Simulation summary

AlTaO<sub>4</sub> (aluminum tantalum oxide) in Cmmm, at a pressure of 3 GPa by PET-OMAD-S (machine-learned potential) → volume 10.2 Å³/atom; vs measured: AlTaO4 (C2/m) at ambient pressure: volume = 11.73 Å³/atom (diffraction)
zinc blende SrO by PBEsol → volume 21.3 Å³/atom; vs measured: SrO (Fm-3m): volume = 17.19 Å³/atom (298 K, diffraction)
Cs<sub>3</sub>RbCl<sub>4</sub> (cesium rubidium chloride) in Cmmm, Cmmm site ordering, fraction of unlike pairs = 42% by PBE → volume 36.0 Å³/atom
EuFe2Al10 in Cmcm by PBE+U → volume 16.0 Å³/atom
B2 YRh, at a pressure of 4 GPa by MACE-MPA-0 (machine-learned potential) → volume 19.6 Å³/atom; vs measured: YRh (Pm-3m) at ambient pressure: volume = 19.77 Å³/atom (diffraction)
Ti-Co compound TiCo in Pm-3m by vdW-DF-cx → volume 12.8 Å³/atom
Mo1 S1 Te1 in P3m1, under biaxial strain of +1.6% in the (0001) plane by PBE+D3(BJ) → volume 21.0 Å³/atom
Co3NiSi4 in R3, -3% biaxial strain in the (0001) plane by PET-OMat-S (machine-learned potential) → volume 10.6 Å³/atom
Br1 I1 La1 in P6<sub>3</sub>mc by PBE+D3(BJ) → volume 35.9 Å³/atom
Nb<sub>3</sub>V<sub>2</sub>N<sub>5</sub> (niobium vanadium nitride) in R-3m, at a pressure of 4 GPa by PET-OMat-S (machine-learned potential) → volume 10.0 Å³/atom
InGaAlAs3 in P3m1 by rSCAN → volume 24.6 Å³/atom
CaCu<sub>2</sub>O<sub>2</sub> (calcium copper oxide) in I4<sub>1</sub>/amd by PBE → volume 13.6 Å³/atom